Simulation summary

At the LDA level, magnesium zinc oxide (Mg2ZnO3) [No. 164] (+2% biaxial strain in the (0001) plane) shows a lowest optical-branch frequency at the BZ center (negative for an imaginary mode) of 140.0 cm⁻¹.

According to optB88-vdW, Ta2CN [No. 187] (+2.4% uniaxial strain along [0001]) has a lowest optical-branch frequency at the BZ center (negative for an imaginary mode) of 118.4 cm⁻¹.

At the MACE-MPA-0 (machine-learned potential) level, barium strontium arsenide (BaSrAs) [No. 44] shows a lowest optical-branch frequency at the BZ center (negative for an imaginary mode) of 27.96 cm⁻¹.

According to PBE, CsO3Cl [No. 160] (+0.75% biaxial strain in the (11-20) plane) has a lowest optical-branch frequency at the BZ center (negative for an imaginary mode) of 53.51 cm⁻¹, a one-third of the trace of the high-frequency dielectric tensor of 2.361 and a static refractive index n(0) averaged over directions of 1.537. In experiments on unstrained CsO3Cl (R3m), the refractive index is 1.508 (powder, at 589 nm, along c, grain immersion in white light).

According to MACE-MPA-0 (machine-learned potential), ordered Ba0.5Ca0.5NbO3 [No. 225] has a lowest optical-branch frequency at the BZ center (negative for an imaginary mode) of -151.8 cm⁻¹.

At the PET-OMat-S (machine-learned potential) level, a freestanding sheet of molybdenum disulfide (on the lattice of MoSe2) shows a lowest optical-branch frequency at the BZ center (negative for an imaginary mode) of 260.9 cm⁻¹.

According to PBEsol, chalcopyrite magnesium silicon nitride (-3.6% biaxial strain in the (001) plane) has a lowest optical-branch frequency at the BZ center (negative for an imaginary mode) of 301.3 cm⁻¹.

At the PET-OMat-S (machine-learned potential) level, ordered InP0.5As0.5 [No. 115] (+2.25% biaxial strain in the (001) plane, other dimensions held) shows a lowest optical-branch frequency at the BZ center (negative for an imaginary mode) of 62.16 cm⁻¹.

At the PBEsol level, antifluorite rubidium sulfide (at 2 GPa) shows a lowest optical-branch frequency at the BZ center (negative for an imaginary mode) of 93.39 cm⁻¹, a one-third of the trace of the high-frequency dielectric tensor of 3.338, a static refractive index n(0) averaged over directions of 1.827 and an optical anisotropy Δn (n_e − n_o) of 0.000.

At the PET-OMat-S (machine-learned potential) level, MnZnPd2 intermetallic [No. 47] shows a lowest optical-branch frequency at the BZ center (negative for an imaginary mode) of 109.8 cm⁻¹.

According to PET-OMAD-S (machine-learned potential), SnGe3 [P-4m2] (+1% biaxial strain in the (100) plane) has a lowest optical-branch frequency at the BZ center (negative for an imaginary mode) of 55.56 cm⁻¹.

According to PW91, mercury tin sulfide (HgSnS2) [No. 123] has a lowest optical-branch frequency at the BZ center (negative for an imaginary mode) of 42.45 cm⁻¹.

At the SevenNet-l3i5 (machine-learned potential) level, Sn3Si2C [No. 119] shows a lowest optical-branch frequency at the BZ center (negative for an imaginary mode) of 74.29 cm⁻¹.

According to SevenNet-l3i5 (machine-learned potential), BAl2Sb2As [No. 156] has a lowest optical-branch frequency at the BZ center (negative for an imaginary mode) of 44.23 cm⁻¹.

At the PBEsol level, NaO3Br [P213] (on the lattice of NaO3Cl) shows a lowest optical-branch frequency at the BZ center (negative for an imaginary mode) of 69.80 cm⁻¹, a one-third of the trace of the high-frequency dielectric tensor of 3.044, a static refractive index n(0) averaged over directions of 1.745 and an optical anisotropy Δn (n_e − n_o) of 0.000. In experiments on unstrained NaO3Br (P213), the refractive index is 1.617 (single crystal, at 589 nm, 298 K).

At the GFN1-xTB (tight binding) level, In8N7As [No. 146] (remark: doubtful: it relaxed to a cell whose proportions differ from the given one's by over 8%) shows a lowest optical-branch frequency at the BZ center (negative for an imaginary mode) of 58.37 cm⁻¹.